First-principles data

Lu2LaO4 (space group Cmcm, No. 63) was studied in rVV10, where its DOS within ~0.4 eV of E_F equals 0.253 states/eV per atom.
cadmium(II) oxide (space group P63/mmc, No. 194) was studied in MS0, where its DOS within ~0.2 eV of E_F equals 0.163 states/eV per atom and its average band velocity magnitude at E_F equals 2.011 10⁵ m/s.
Within HSE, Al4NP2Sb (space group Pm, No. 6) is found to have a calculated VBM–CBM gap of 0.0 eV.
TaYN2O (space group C2/m, No. 12) was studied in r²SCAN, where its calculated VBM–CBM gap equals 1.1 eV. Experimentally, TaYN2O (alloy, Pnma) has a band gap of 2.1 eV (diffuse reflectance).
AgNi4Se8 (space group F-43m, No. 216) was studied in MS0, where its DOS within ~0.4 eV of E_F equals 0.517 states/eV per atom.
Within GW (G₀W₀@PBE), fluorite-type SrCl2 (space group Fm-3m) is found to have a calculated VBM–CBM gap of 7.7 eV. In experiments on it, the band gap is 7.5 eV (Cl K and L2).
PdCo2La6 (space group P-31m, No. 162) (P-31m order with 33% unlike pairs) was studied in GGA-PBEsol, where its E_f equals -0.2 eV/atom.
Ni2Co2IrSi10 (space group R3m, No. 160) was studied in MACE-MPA-0 (machine-learned potential), where its VRH shear modulus G equals 53.29 GPa, its polycrystalline Young's modulus (Hill) equals 145.5 GPa, its elastic modulus C11 equals 251.8 GPa, its elastic modulus C12 equals 138.8 GPa, its elastic modulus C13 equals 138.6 GPa and its elastic modulus C33 equals 283.1 GPa.
BiAgRb2Br6 (space group Fm-3m, No. 225) (+2% uniaxial strain along [111], other dimensions held) was studied in r²SCAN, where its calculated E_g (direct) equals 2.684 eV.
Within HSE, NaLi2AcP2 (space group P-3m1) (+1.6% uniaxial strain along [0001]) is found to have a calculated E_g (direct) of 1.830 eV, a median photon energy hν for optical transitions of 4.825 eV, an energy relative to the unstrained structure of 1.337 meV per atom and an applied uniaxial stress (σ > 0 for tension) of 1.383 GPa.
GaAl4N4As (space group I-4m2, No. 119) (+1.5% uniaxial strain along [001]) was studied in r²SCAN (remark: doubtful), where its R(589 nm) equals 6.416 %, its refractive index at 589 nm equals 1.637 and its extinction coefficient k at 589 nm equals 0.209.
Within r²SCAN, InPd3Mg4 (space group P4/mmm, No. 123) (+2.4% uniaxial strain along [001]) is found to have a DOS within ~0.2 eV of E_F of 0.312 states/eV per atom.
Co2CdMgO4 (space group Cmmm, No. 65) was studied in PET-OMat-S (machine-learned potential), where its volume per atom equals 11 Å^3/atom.
Within LMBJ, GaBiCl6 (space group R-3, No. 148) is found to have an electron effective mass m* of 0.83 m0.
Within GGA-PBEsol, Sc2CrCu9 (space group P4/mmm) is found to have a density of 7.355 g/cm3, a nearest-neighbor distance averaged over all atoms of 2.631 Å, a lattice constant a of 3.787 Å, a lattice parameter c of 11.24 Å and an average distance from the Cu site to its 12 nearest neighbors of 2.669 Å.
Y6GeTe3Se2 (space group C2/m, No. 12) was studied in HISS, where its volume per atom equals 27 Å^3/atom.